In the lab, ZrTiO4 (alloy, Pbcn) shows a band gap of 3.65 eV (diffuse reflectance at room temperature). When ZrTiO4 (P21/m) is calculated with RPBE (remark: doubtful: it relaxed to a cell whose proportions differ from the given one's by over 8%), the theoretical smallest direct gap is 3.259 eV.

We ran LDA (VWN) on ErS2 (P4/nmm) and found that its largest spin moment on one atom is 2.627 μB.

When erbium vanadium boride (Er9V4B) (Cmcm, orthorhombic) is calculated with DFT-PBE (remark: 4f levels left out), the theoretical gap between filled and empty bands at the mesh's k-points, which can be wider than the band gap (0 if under 0.1 eV) is 0.00 eV.

When titanium platinum silicide (TiPtSi4) (F222, orthorhombic) (20 GPa) is calculated with DFT-PBEsol, the lattice constant a is 4.542 Å, the lattice constant b is 7.612 Å, the lattice constant c is 8.822 Å, the density is 7.738 g/cm³, the mean distance to the nearest neighbour is 2.513 Å and the mean distance from the Pt site to its 10 nearest neighbours is 2.576 Å.

Measurements on AlIn3P4 (alloy, P63mc) find a band gap of 2.05 eV (nanostructure, 300 K, cathodoluminescence). When AlIn3P4 (P-43m) (+1% uniaxial strain along [110]) is calculated with DFT-PBEsol, the theoretical band gap is 1.14 eV.

When AlBN2 (Cm) (-0.5% biaxial strain in the (001) plane) is calculated with PW91, the volume is 8.8 Å³ per atom.

Experiment gives InP (P63mc) a band gap of 1.42 eV (nanostructure, 300 K, photoluminescence). When WZ indium monophosphide (+4.5% shear, axes [11-20] and [1-100]) is calculated with GW (G0W0 from LDA), the theoretical smallest direct gap is 0.890 eV.

When Zr2SbSi3 (C2/m) is calculated with PET-OMat-S (machine-learned potential), the bulk modulus is 108 GPa.

We ran r²SCAN+rVV10 on Te2MoO9 (Cmmm, orthorhombic) and found that its theoretical band gap is 0.56 eV.

When YGaTe2H2 (Pmm2, orthorhombic) is calculated with DFT-PBEsol, the volume is 18.9 Å³ per atom.

We ran DFT-PBE on HfTiO4 (P21) (remark: doubtful) and found that its hole mass (harmonic mean over directions) is 3.182 m_e.

When sodium magnesium arsenide (NaMgAs) (P4/nmm, tetragonal) is calculated with DFT-PBEsol, the theoretical smallest direct gap is 1.010 eV.